Simulation summary

With LDA, we obtain for the (11-20) surface plane of rhombohedral Hf4C3N in R-3m (8.2 Å film) a calculated band gap of 0.00 eV.
In experiments on InN (F-43m), the band gap is 0.61 eV (zincblende, direct). With HSEsol, we obtain for InN in F-43m a calculated band gap of 0.31 eV.
As measured, bulk AlN (P63mc) has a band gap of 6.1 eV (direct). Calculations on the (10-10) surface plane of wurtzite AlN (8.1 Å film) with LDA yield a calculated band gap of 2.78 eV.
Calculations on orthorhombic Si3C2Ge in C2221 with HSE03 yield a calculated band gap of 0.79 eV.
Calculations on a sheet of LuOBiS2 in P4/nmm (1 layer) with PBE+D3(BJ) yield a calculated band gap of 0.85 eV.
With PBEsol, we obtain for the (11-20) surface of SnGeTe2 in C2/m (6.5 Å film) a calculated band gap of 0.00 eV.
With LDA, we obtain for rhombohedral GeBi2Se2Te2 in R3m a calculated band gap of 0.29 eV.
As measured, bulk RhSc (CsCl type, Pm-3m) has a band gap of 0 eV (a metal, no gap). Calculations on the (110) surface plane of CsCl-type RhSc (6.8 Å film) with HSE06 yield a calculated band gap of 0.00 eV.
Calculations on the (101) surface plane of collapsed tetragonal Fe2CaAs2 (7.3 Å film) with PBEsol (remark: doubtful) yield a calculated band gap of 0.00 eV.
Calculations on the (10-10) surface plane of hexagonal PdPtSi in P-62m (22.2 Å film) with PBEsol yield a calculated band gap of 0.00 eV.
With LDA, we obtain for a (11-20)-oriented film of Bi2Mg2Ca (about 10 Å thick) a calculated band gap of 0.60 eV.
Experimentally, Zn3CdO4 (alloy, P63mc) has a band gap of 2.46 eV (film, near-band-edge luminescence). With HSE06@PBE, we obtain for the (11-20) surface plane of trigonal Zn3CdO4 in P3m1 (4.9 Å film) a calculated band gap of 2.88 eV.
Calculations on monoclinic Sn4ZrHf3S16 in P2/m with PBEsol yield a calculated band gap of 0.34 eV.
In the lab, bulk Pb (Fm-3m) shows a band gap of 0 eV (a metal, no gap). Calculations on the (0001) surface plane of hcp Pb (8.7 Å film) with PW91 yield a calculated band gap of 0.00 eV.
Measurements on Sb2S3 (stibnite, Pnma) find a band gap of 1.72 eV. With HSE06@PBE, we obtain for monoclinic Sb2S3 in C2/m a calculated band gap of 1.41 eV.
With PBE, we obtain for trigonal Cd8SeS3Te4 in P3m1 (remark: doubtful: the gap is so narrow that the bands may be crossed or inverted) a calculated band gap of 0.12 eV.
When bulk TaLiO3 (R3c) is measured, the band gap is 4.64 eV (optical absorption edge). Calculations on the (11-20) surface plane of ferroelectric TaLiO3 in R3c (5.2 Å film) with r²SCAN yield a calculated band gap of 4.28 eV.
Calculations on the (11-20) surface plane of rhombohedral GaInNAs in R3m (7.4 Å film) with PBE+D3 yield a calculated band gap of 0.21 eV.
Calculations on ScGa2AlO6 in R3 with PBE yield a calculated band gap of 4.04 eV.
When TiO2 (Pbcn) is measured, the band gap is 3.18 eV (powder, nanostructure, valence-loss EELS and UV-VIS diffuse reflectance). With HSEsol, we obtain for the (100) surface plane of TiO2-II in Pbcn (9.1 Å film) a calculated band gap of 3.91 eV.
Calculations on tetragonal AlInCs2Br4Cl2 in I4/mmm with WC yield a calculated band gap of 2.03 eV.
With PBE+D3, we obtain for LiH2OBr in Cmcm a calculated band gap of 4.51 eV.
In experiments on GeSe (Pnma), the band gap is 1.26 eV (nanostructure, 4 layers, diffuse reflectance). With WC, we obtain for a sheet of alpha-GeSe in Pnma (4 layers) a calculated band gap of 0.81 eV.
As measured, NbLaO4 (monoclinic fergusonite, C2/c) has a band gap of 4.35 eV (powder, UV-vis diffuse reflectance). With optB88-vdW, we obtain for tetragonal NbLaO4 a calculated band gap of 4.07 eV.
With PBE0@PBE, we obtain for the (100) surface plane of tetragonal GaLaBaO4 in I4mm (9.9 Å film) a calculated band gap of 4.23 eV.
When PbTlI3 (Cmcm) is measured, the band gap is 2.25 eV (single crystal). With PBE, we obtain for orthorhombic PbTlI3 in Cmcm a calculated band gap of 2.10 eV.
Calculations on a 2D sheet of orthorhombic GaInSe2 in Pmn21 (2 layers) with HSE06@PBE yield a calculated band gap of 1.82 eV.
With PBE, we obtain for the (110) surface of TiMg in Pm-3m (7.1 Å film) a calculated band gap of 0.00 eV.
As measured, bulk YSe (Fm-3m) has a band gap of 0 eV (a metal, no gap). Calculations on the (001) surface of rock-salt YSe in Fm-3m (11.4 Å film) with optB86b-vdW yield a calculated band gap of 0.00 eV.
Measurements on bulk InP (F-43m) find a band gap of 1.42 eV (Varshni fit to 0 K). With PBE0@PBE, we obtain for the (110) surface of zinc-blende InP in F-43m (6.3 Å film) a calculated band gap of 1.93 eV.
With PBEsol0, we obtain for a 2D sheet of TiHfSiGeTe8 a calculated band gap of 1.78 eV.
With r²SCAN, we obtain for monoclinic AlB5As6 in Pm a calculated band gap of 0.75 eV.